Computed values

PBEsol+DMFT predicts that tetragonal CoPdPtV(100) surface (#119) (7.5 Å thick layer) has a largest lasting moment of a d shell in the paramagnet of 1.186 μB, a largest instantaneous moment of a d shell of 2.268 μB and a mass enhancement of the quasiparticles of 1.945.

HSE06 gives orthorhombic OSSi (#24) a formation energy of -1.73 eV per atom.

WC predicts that a neutral Se-on-S antisite (next to 1 Mg and 3 Zn) in MgZn3S2Se2 (R3m) (32-atom cell, from the pure elements) (remark: doubtful: it includes the strain energy of another functional's geometry) has a formation energy of 0.29 eV.

PBEsol predicts that Lu substituting for Y (site 2 of 2) in Gd3YO6 (R-3) (1 in 4) has a net spin moment of the cell of 84 μB and a largest spin moment on one atom of 6.846 μB.

r2SCAN+D3(BJ) gives neutral tellurium on the sulfur site (Te<sub>S</sub>) (site 2 of 2) in trigonal ordered MoSSe<sub>0.5</sub>Te<sub>0.5</sub> (#156) (24-atom simulation cell) a mean outward shift of the defect site's first shell of neighbours of 0.079 Å and a largest shift of a host atom of 0.084 Å.

HSE06 gives tetragonal Bi<sub>2</sub>O<sub>2</sub>Se (bismuth oxyselenide) (#139) a lattice constant a of 3.876 Å, a lattice constant c of 12.24 Å, a density of 9.552 g/cm³, a mean distance to the nearest neighbour of 2.503 Å and a mean distance from Bi to its 4 nearest neighbours of 2.308 Å. Experimentally, Bi2O2Se (I4/mmm) has a = 3.88, c = 12.16 Å (tetragonal layered).

r2SCAN gives tetragonal IrO<sub>4</sub>Rb<sub>3</sub> (#139) a formation energy of -1.37 eV per atom.

HISS gives a neutral hydrogen interstitial (H<sub>i</sub>) in monoclinic In<sub>8</sub>N<sub>5</sub>P<sub>3</sub> (#6) (32-atom simulation cell) a density of states within about 0.4 eV of the Fermi level of 0.060 states/eV per atom.

HSE06 gives tungsten-site indium (In<sub>W</sub>) in MoPt2-type Pt<sub>2</sub>W (1-in-9 replacement) a density of states within about 0.4 eV of the Fermi level of 0.395 states/eV per atom.

r2SCAN+D3(BJ) gives phosphorus-site selenium (Se<sub>P</sub>) (next to 1 Al and 3 Ga) in monoclinic ordered Ga<sub>0.8</sub>Al<sub>0.2</sub>P<sub>0.4</sub>Sb<sub>0.6</sub> (#8) (1-in-6 replacement) a calculated gap between filled and empty levels of 0.000 eV.

LDA predicts that rhombohedral AgBr<sub>6</sub>K<sub>2</sub>Ni(10-10) surface (#148) (4.2 Å thick layer) has a magnetic moment of 0.29 μB per atom.

HISS predicts that a (100) thin film of Al<sub>2</sub>Ir<sub>2</sub>La (thickness ≈ 8 Å, indices referred to the ordered cell) has a work function of 4.03 eV.

HSE12s predicts that tin-site indium (In<sub>Sn</sub>) in tetragonal Ag<sub>2</sub>MgSn (#123) (1-in-8 replacement) has a density of states within about 0.4 eV of the Fermi level of 0.257 states/eV per atom.

r2SCAN gives the (010) surface plane of monoclinic ScAlO<sub>3</sub> (scandium orthoaluminate) (#11) (11.3 Å thick layer) a surface energy of 1.67 J/m².

r2SCAN+SOC predicts that monoclinic HgNaSe (#12) (remark: doubtful: it includes the strain energy of another functional's geometry) has a formation energy of -0.72 eV per atom.

r2SCAN predicts that sulfur-site tellurium (Te<sub>S</sub>) in tetragonal Cu<sub>2</sub>ZnSnS<sub>4</sub> (copper zinc tin sulphide) (#82) (1-in-16 replacement) has a substitution energy of 1.04 eV.

r2SCAN gives rhombohedral ordered In<sub>0.2</sub>Al<sub>0.8</sub>P<sub>0.8</sub>As<sub>0.2</sub> (#160) a volume of 22.0 Å³ per atom.

PBEsol predicts that BaSrIr2O6 (P3m1) (remark: doubtful: the cell and its end members may not have kept one structure) has an energy of mixing from BaIrO3 and SrIrO3 in the P63mc structure of 6.058 meV/atom.

HSE06 gives the (110) surface of Ta5Rh (P4/mmm) (6.9 Å film) a density of states within about 0.2 eV of the Fermi level of 0.812 states/eV per atom.

PBEsol gives gold-site platinum (Pt<sub>Au</sub>) (9-fold site) in tetragonal Au<sub>3</sub>BaSi (#107) (1-in-15 replacement) a substitution energy of -0.19 eV.

HSE06 gives a (10-10) thin film of CuMg<sub>5</sub> (~9 Å slab cut parallel to {11-20} of the hexagonal parent structure, with Ag occupying the outermost Mg sites) a density of states within about 0.2 eV of the Fermi level of 0.312 states/eV per atom.

optB88-vdW gives orthorhombic Au<sub>2</sub>I<sub>4</sub>RbTl(001) surface (#23) (8.7 Å thick layer) (remark: doubtful: it includes the strain energy of another functional's geometry) a surface energy of 0.23 J/m².

HISS gives a two-dimensional crystal of tetragonal GeNi<sub>5</sub>S<sub>2</sub> (#139) (N = 2 layers) a calculated band gap of 0.00 eV.

PBEsol gives a neutral H interstitial in Ru (R-3m) (36-atom cell, from the pure elements) a formation energy of 0.11 eV.